When CuAu-ordered InCuS$_2$ is calculated with HSE, the formation energy from the elements is -0.6 eV/atom. In experiments on InCuS2 (I-42d), the formation enthalpy is -222 kJ/mol (give or take 0.034, from 902 to 1,110 K, by Knudsen-cell mass spectrometry).